Calculated properties

## B5 N4 Sb1 [No. 82]
DFT-PBEsol results
static dielectric constant: 10.1

## Mo1 Pd1 Ti2 [No. 225]
DFT (r2SCAN) results
electron-phonon coupling constant λ: 0.130
electrons' mean free path at 300 K: 15.18 nm

## Cu3 Ir4 Sn2 [No. 164], with the lattice vectors of Cu3Ir4Ge2
DFT-PBEsol results
density of states within about 0.2 eV of the Fermi level: 0.514 states/eV per atom

## Al2 C3 Ga1 Zr6 [No. 12]
DFT-PBEsol results
volume: 16.8 Å³ per atom

## Mg3V2O8 [Cmce], +2.4% uniaxial strain along [001]
DFT-PBEsol results
static dielectric constant: 9.7
experiment: unstrained Mg3V2O8 (Cmce): static permittivity = 9.4 (ceramic, microwave frequency)

## Cd1 S1 Se4 Zn4 [No. 160]
DFT (r2SCAN) results
remark: doubtful: two programs disagree under PBEsol
lattice thermal conductivity along the c axis at 300 K: 4.559 W/(m K)

## Au1 Ca1 La1 Zn1 [No. 216]
DFT-PBEsol results
density of states within about 0.2 eV of the Fermi level: 0.685 states/eV per atom
mean Fermi velocity: 4.195 10⁵ m/s
shear modulus (Hill average): 24.79 GPa
Young's modulus (Hill average): 65.18 GPa
elastic constant C11: 85.75 GPa
elastic constant C12: 45.07 GPa

## C1 Mo1 N1 Ti1 [No. 174]
r2SCAN+SOC results
volume: 10.8 Å³ per atom

## Föppl-structure LiO, +1.5% [0001]/[11-20] shear strain
hybrid DFT (HSE06) results
computed band gap: 4.33 eV
experiment: unstrained LiO (P63/mmc): optical gap = 3.0 eV (powder, 295 K, UV/Vis diffuse reflectance)

## Fe5 Ru1 [No. 12]
MACE-MPA-0 (machine-learned potential) results
bulk modulus: 185 GPa

## Cl6 K1 Mg1 P1 [No. 149], (10-10) in-plane biaxial strain of +3.6%
PBEsol0 results
computed smallest direct gap: 4.894 eV

## Si6 Ta1 Ti1 Zr1 [No. 3]
DFT (r2SCAN) results
electron-phonon coupling constant λ: 0.272
electrons' mean free path at 300 K: 13.93 nm